Calculated properties

In the lab, CsAu (Pm-3m) at ambient pressure shows a volume of 38.60 Å³/atom (293 K, diffraction). CsAu (Pm-3m) (at 8 GPa) was studied in rev-vdW-DF2, where its V/N equals 29.8 Å³ per atom.

Mo₅Ge₃ (I4/mcm, tetragonal) (-1.5% uniaxial strain along [001]) was studied in PET-OMAD-S (machine-learned potential), where its V/N equals 14.6 Å³ per atom.

Cu3AgZn2Si2Te8 (C2) was studied in PET-OMAD-S (machine-learned potential), where its V/N equals 26.9 Å³ per atom.

Within MEAM (force field), CuZr (Cm, monoclinic) (-1.5% uniaxial strain along [001]) is found to have a V/N of 17.2 Å³ per atom.

Within HSE, Mn₄Pt₂CuAg (C222, orthorhombic) is found to have a V/N of 15.3 Å³ per atom.

In the lab, unstrained TiO2 (P42/mnm) shows a volume of 10.41 Å³/atom (diffraction). Within CHGNet 0.3.0 (machine-learned potential), titania(B) (+1% uniaxial strain along [100]) is found to have a V/N of 12.3 Å³ per atom.

Within GAM, Hf₂Pd₃Au₄ (C2/m, monoclinic) is found to have a V/N of 17.7 Å³ per atom.

Experimentally, S (Fddd) at ambient pressure has a volume of 25.76 Å³/atom (298 K, diffraction). Within r2SCAN+D3(BJ), sulphur (P2₁/c, monoclinic) (at 1.5 GPa) is found to have a V/N of 22.9 Å³ per atom.

Within SevenNet-0 (machine-learned potential), LaPtAl2 (Cmcm) is found to have a V/N of 21.7 Å³ per atom.

Experiment gives VO (Fm-3m) a volume of 8.57 Å³/atom (diffraction). Within r²SCAN, vanadium(II) oxide (P4/nmm, tetragonal) is found to have a V/N of 8.8 Å³ per atom.

Nb₆Pd₃Au (Amm2, orthorhombic) was studied in HSE, where its V/N equals 16.9 Å³ per atom.

Within r²SCAN, K2TaAlO6 (Fm-3m) is found to have a V/N of 11.9 Å³ per atom.

Within SevenNet-l3i5 (machine-learned potential), In₅GaN₃Sb₃ (Pmm2, orthorhombic) is found to have a V/N of 23.7 Å³ per atom.

As measured, CuTi2Sb3 (P-4m2) has a volume of 22.18 Å³/atom (diffraction). Within DFT-LDA, CuTi₂Sb₃ (P4̄m2, tetragonal) is found to have a V/N of 18.9 Å³ per atom.

Within GGA-PBEsol, ordered Hf₀.₇₅Zr₀.₂₅O₂ (Amm2, orthorhombic) (+1% biaxial strain in the (001) plane) is found to have a V/N of 11.2 Å³ per atom.

CdSn₃O₄ (I4mm, tetragonal) (at 6 GPa) was studied in HSE06+D3, where its V/N equals 15.1 Å³ per atom.

Ga₃NAs₂ (I4̄m2, tetragonal) (+1.6% biaxial strain in the (001) plane) was studied in DFT-LDA, where its V/N equals 18.4 Å³ per atom.

MoIr5Si4 (P4/mmm) was studied in HSE, where its V/N equals 13.3 Å³ per atom.

Within GGA-PBEsol, In₅AlN₄As₂ (P3m1, trigonal) is found to have a V/N of 18.1 Å³ per atom.

Ca₂SiSe₄ (P2₁/m, monoclinic) was studied in r²SCAN, where its V/N equals 25.7 Å³ per atom.

Heusler Co2MnGa (Fm-3m) (-2.4% uniaxial strain along [110]) was studied in MACE-MPA-0 (machine-learned potential), where its V/N equals 11.7 Å³ per atom.

Mg₂ScSbN₄ (Pmn2₁, orthorhombic) was studied in SevenNet-l3i5+D3(BJ) (machine-learned potential), where its V/N equals 13.5 Å³ per atom.

MgLa₃Ru (Pm3̄m, cubic) was studied in GGA-PBEsol, where its V/N equals 32.5 Å³ per atom.

NbMo3S4Se4 (P-6m2) was studied in rev-vdW-DF2, where its V/N equals 19.4 Å³ per atom.

Li6WO6 (R-3) was studied in r²SCAN, where its V/N equals 9.4 Å³ per atom.

Within r²SCAN, Ir₃Ge₄ (R3̄m, rhombohedral) is found to have a V/N of 16.7 Å³ per atom.

AsP (C2/m, monoclinic) (at 0.5 GPa) was studied in GGA-PBEsol, where its V/N equals 20.8 Å³ per atom.

In the lab, MgTe (P63mc) shows a volume of 33.00 Å³/atom (diffraction). magnesium telluride (P3̄m1, trigonal) was studied in rev-vdW-DF2, where its V/N equals 33.1 Å³ per atom.

ordered Cd₀.₅Hg₀.₅Se (I4̄2d, tetragonal) was studied in r²SCAN, where its V/N equals 29.3 Å³ per atom.

Y2ScZn6Al6 (Fmmm) (+2.4% uniaxial strain along [001]) was studied in r²SCAN, where its V/N equals 18.0 Å³ per atom.

Within r²SCAN, HgCdSTe (R3m, rhombohedral) (-2% biaxial strain in the (0001) plane) is found to have a V/N of 29.8 Å³ per atom.

In the lab, C5H6N2O5 (P-1) shows a volume of 9.51 Å³/atom (298 K, diffraction). C₅H₆N₂O₅ (P1̄, triclinic) was studied in r2SCAN+D3(BJ), where its V/N equals 9.0 Å³ per atom.